Crystal	Space group	System	Theory	Result	expt.
FeNiSi₄	R3̄m	-	DFT-PBE	lattice constant a 3.807 Å; lattice constant c 18.75 Å; density 4.802 g/cm³; mean distance to the nearest neighbour 2.315 Å	-
MoCr₃O₈	P2/m	-	DFT-PBEsol	lattice constant a 4.514 Å; lattice constant b 2.879 Å; lattice constant c 9.024 Å; density 5.381 g/cm³; mean distance to the nearest neighbour 1.891 Å; β of the conventional cell 90.89 °	-
orthorhombic Ni₄B₃	-	-	DFT-r2SCAN	lattice constant a 11.84 Å; lattice constant b 2.979 Å; lattice constant c 6.516 Å; density 7.719 g/cm³; mean distance to the nearest neighbour 1.985 Å; shortest distance from Ni to its first shell of neighbours 2.009 Å	a = 11.954, b = 2.982, c = 6.568 Å (diffraction, on the paper's own axes), density 7.55 g/cm³ (o-Ni4B3, orthorhombic)
BaTi₂Sb₂S	P4/mmm	+1.6% axial strain in the [001] direction	DFT-PBEsol	lattice constant a 4.660 Å; lattice constant c 6.598 Å; density 5.895 g/cm³; mean distance to the nearest neighbour 2.681 Å; shortest distance from Ti to its first shell of neighbours 2.330 Å; longest distance from Ti to its first shell of neighbours 2.330 Å	-